Compound	Symmetry	Case	Theory	Result	expt.
Hg3Se2Te	Imm2	-	PBEsol	volume 31 Å³ per atom	-
BiAlTa2Se8	P2	-	PBE+D3(BJ)	density 7.139 g/cm³; mean distance to the nearest neighbour 2.573 Å; lattice constant a 5.876 Å; lattice constant b 7.627 Å; lattice constant c 6.382 Å; β of the conventional cell 90.75 °	-
ordered W0.75Mo0.25O3	Pmm2	uniaxial ε_[010] = +2.4%, ε⊥ = 0	PBE0@PBE	theoretical smallest direct gap 2.567 eV	-
GeSiCSn	Pmm2	16 GPa	r2SCAN	theoretical band gap 0.0 eV	-
LiLaTiO4	P4/nmm	-	PBE	lattice constant a 3.767 Å; lattice constant c 12.34 Å; density 4.885 g/cm³; mean distance to the nearest neighbour 2.036 Å; shortest distance from La to its first shell of neighbours 2.375 Å; longest distance from La to its first shell of neighbours 2.715 Å	a = 3.772, c = 12.083 Å (Ruddlesden-Popper type)
Ge3N4	P31c	+3% biaxial strain in the (0001) plane	LDA	theoretical band gap 1.6 eV	-
HfZrO4	P-4m2	-	r2SCAN	theoretical band gap 4.8 eV	-
ordered Ga0.75Al0.25P	Cm	+3% (001) biaxial strain	WC	mean electron effective mass 0.16 electron masses	-
MnFe2Co4Ni5	Pmmm	8 GPa	PBEsol	lattice constant a 3.449 Å; lattice constant b 3.459 Å; lattice constant c 10.25 Å; density 9.451 g/cm³; mean distance to the nearest neighbour 2.423 Å; shortest distance from Ni to its first shell of neighbours 2.423 Å	-
CrFeCo2P2	P-62m	-	PBE	volume 11 Å³ per atom	-
RbRu2Ge2	Fddd	-1% biaxial strain in the (100) plane	PBE	energy relative to the unstrained cell 1.642 meV/atom; mean in-plane stress, positive in tension -1.138 GPa	-
Ta2NiS5	Cmcm	+1% biaxial strain in the (010) plane, other dimensions held	LDA	theoretical band gap 0.0 eV	unstrained Ta2NiS5 (Cmcm): band gap 0.3 eV (single crystal, 15 K, electronic Raman scattering)
TaTiSiGe	Pmm2	-	PBE	density of states within about 0.2 eV of the Fermi level 0.490 states/eV per atom	-
HfVCo2Si2	Pmc2_1	-	SevenNet-0 (machine-learned potential)	shear modulus (Hill average) 57.99 GPa; Young's modulus (Hill average) 159.2 GPa	-
TaTiAl10	P312	-	PBEsol	formation energy -0.2 eV per atom	-
Cu (copper)	Fm-3m	uniaxial strain ∥ [111]: +3%	EAM (force field)	energy relative to the unstrained cell 6.828 meV/atom; uniaxial stress, positive in tension 6.238 GPa	-
rock-salt scandium monosulphide	-	-	LDA	elastic constant C44 39.15 GPa; Poisson's ratio (Hill average) 0.273; longitudinal speed of sound in a polycrystal 7.402 km/s; transverse speed of sound in a polycrystal 4.136 km/s; elastic Debye temperature 538.2 K	-
Li2WFe3O8	Cc	-	PBE+U	formation energy -2.0 eV per atom	-
bcc nickel	-	-	PBEsol	net magnetic moment 0.5 μB per atom	Ni (bcc, Im-3m): saturation moment per atom 0.52 μB (film, grown on GaAs(100), thickness up to 3.5 nm)
MgZn5O6	P3m1	+2% (0001) biaxial strain	PBE+D3	theoretical band gap 1.3 eV	-
ordered Mg0.5Cd0.5Se	R3m	-	PET-MAD-S 1.6 (machine-learned potential)	volume 28 Å³ per atom	-
MoCrNi2	P4/mmm	-	SevenNet-0 (machine-learned potential)	lowest optical phonon at the zone centre (negative if imaginary) 126.1 cm⁻¹	-
NiCoB2	P21/m	-	PBEsol	density 7.474 g/cm³; mean distance to the nearest neighbour 1.942 Å; lattice constant a 3.884 Å; lattice constant b 2.967 Å; lattice constant c 5.370 Å; β of the conventional cell 90.73 °	-
TlAlF4 (thallium tetrafluoroaluminate)	P4/mmm	uniaxial ε_[001] = +3%, ε⊥ = 0	LDA	energy relative to the unstrained cell 3.357 meV/atom; uniaxial stress, positive in tension 2.711 GPa	-